Crystal & Symmetry & Case & Method & Remark & Result & observed \\
\hline
MoO3 (molybdenum trioxide) & Cmcm & ε = +1% along [010], all other strain components zero & rev-vdW-DF2 & doubtful: the gap is so narrow that the bands may be crossed or inverted & computed smallest direct gap 0.901 eV & MoO3 (orthorhombic alpha-MoO3, Pnma): smallest direct gap 3.2 eV (nanostructure, diffuse reflectance spectroscopy) \\
CoIr3Ge2 & P-6m2 & at p = 6 GPa & PET-OMAD-S (machine-learned potential) & - & volume 13.2 Å³ per atom & - \\
Sn4S3Te & Cmmm & at p = 8 GPa & AM05 & - & computed band gap 0.00 eV & - \\
LaAgSeSO8 & P3m1 & biaxially strained by +2.4% in the (0001) plane & HSE06+BSE & doubtful & binding energy of the lowest direct exciton 1.633 eV; refractive index at 589 nm with excitons 1.734 & - \\
Hf2TiW3C2 & P3m1 & +2.25% (0001) biaxial strain, out-of-plane dimension fixed & SCAN+rVV10 & - & density of states within about 0.2 eV of the Fermi level 0.930 states/eV per atom & - \\
Y3Tl & Pm-3m & biaxially strained by +1.5% in the (111) plane & TPSS & - & density of states within about 0.2 eV of the Fermi level 1.514 states/eV per atom; mean Fermi velocity 2.226 10⁵ m/s; energy relative to the unstrained cell 3.887 meV/atom; mean in-plane stress, positive in tension 1.419 GPa & - \\
La3Pd2O7 & I4/mmm & - & r2SCAN & - & volume 13.8 Å³ per atom & - \\
TiAg & R-3m & - & PET-OMat-S (machine-learned potential) & - & energy of formation 0.12 eV per atom & TiAg (P4/nmm): formation enthalpy -3.199 kJ/mol (powder, direct synthesis calorimetry) \\
L12 Pt3Ge & Pm-3m & - & r2SCAN & - & density 17.95 g/cm³; mean distance to the nearest neighbour 2.781 Å; lattice constant a 3.933 Å; mean distance from the Pt site to its 12 nearest neighbours 2.781 Å & - \\
MgSc2Ir & P4/mmm & biaxially strained by -0.5% in the (110) plane & LDA (VWN) & - & density of states within about 0.2 eV of the Fermi level 0.658 states/eV per atom; mean Fermi velocity 3.702 10⁵ m/s & - \\
TaMoCo5Ni & P4/mmm & - & MGGAC & - & net moment 0.25 μB per atom & - \\
TaZr2C & Cmmm & same cell size and shape as TaTi2C & PBEsol & - & transverse speed of sound in a polycrystal 2.881 km/s; elastic Debye temperature 399.9 K & - \\
Ca2GeO4 (calcium orthogermanate) & I4/mmm & at p = 16 GPa & HSE06 & - & computed smallest direct gap 6.675 eV; shear modulus (Hill average) 116.6 GPa; Young's modulus (Hill average) 298.1 GPa; elastic constant C11 383.5 GPa; elastic constant C12 113.9 GPa; elastic constant C13 151.7 GPa & - \\
TiMoHfO9 & P4mm & - & HISS & doubtful: the cell isn't fully relaxed & volume 15.1 Å³ per atom & - \\
SrPbIn2Al2Te8 & P422 & - & PBEsol & doubtful & mean electron mass 0.24 electron masses & - \\
Mg4Co & Ibam & - & WC & doubtful: it includes the strain energy of another functional's geometry & energy of formation 0.06 eV per atom & - \\
CrPd6Zn & P4/mmm & ↑↑ spin arrangement & AM05 & - & net moment 0.24 μB per atom & - \\
K2MnCl4Br2 & I4/mmm & ε_[001] = +2.4%, uniaxial & HSE06 & - & net moment 0.33 μB per atom & - \\
L21 Co2FeSi & - & - & HSEsol & - & computed band gap 0.00 eV & - \\
AuCu2InSn4 & P-3m1 & - & PBEsol & - & density of states within about 0.2 eV of the Fermi level 0.438 states/eV per atom; shear modulus (Hill average) 21.33 GPa; Young's modulus (Hill average) 58.44 GPa; elastic constant C11 101.2 GPa; elastic constant C12 65.00 GPa; elastic constant C13 57.38 GPa & - \\
NiAs-type aluminum phosphide & - & biaxially strained by -0.75% in the (11-20) plane & HSE06 & - & computed band gap 0.00 eV & unstrained AlP (F-43m): band gap 2.45 eV (300 K, indirect absorption edge) \\
MgHg3S4 & R3m & - & OFR2 & - & volume 24.9 Å³ per atom & - \\
In3SiSn4 & Cmmm & - & PET-OMAD-S (machine-learned potential) & doubtful & lowest optical phonon at the zone centre (negative if imaginary) 28.07 cm⁻¹ & - \\
C28H32CdO9 & C2 & at p = 1.5 GPa & r2SCAN+D3(BJ) & - & change in volume -7.157 % & - \\